Computed values

With PBEsol, we obtain for Al2TlMn (I4/mmm, No. 139) (remark: not the ground state) a frequency of the lowest Γ-point optical mode (negative values denote imaginary frequencies) of 70.80 cm-1.

Calculations on PdBaTe (F-43m, No. 216) with PBEsol (remark: without LO-TO splitting) yield a highest Γ-point phonon frequency of 125 cm-1.

With PBEsol, we obtain for Ga4B2N4AsP (Cm, No. 8) a compression modulus of 167 GPa.

With HSE12s, we obtain for Ga2ZnIr3 (P4/mmm, No. 123) a calculated energy gap of 0.00 eV.

With OFR2, we obtain for NiSi (P4/nmm) an E_form of -0.43 eV/atom. In experiments on NiSi (Pnma), the formation enthalpy is -20.5 kcal/mol (298 K, listed as formation energy).

Calculations on Al2CoRu (Cmmm, No. 65) with MACE-MPA-0 (machine-learned potential) (remark: without LO-TO splitting) yield a highest Γ-point phonon frequency of 391 cm-1.

With PBEsol, we obtain for ordered Hg0.75Zn0.25Se0.5S0.25Te0.25 (Cm, No. 8) a compression modulus of 52 GPa.

Calculations on FeSi-type RuSi (P213) (+1% uniaxial strain along [110]) with TPSSh yield a calculated energy gap of 0.67 eV. As measured, unstrained RuSi (P213) has a band gap of 0.26 eV (electrical transport).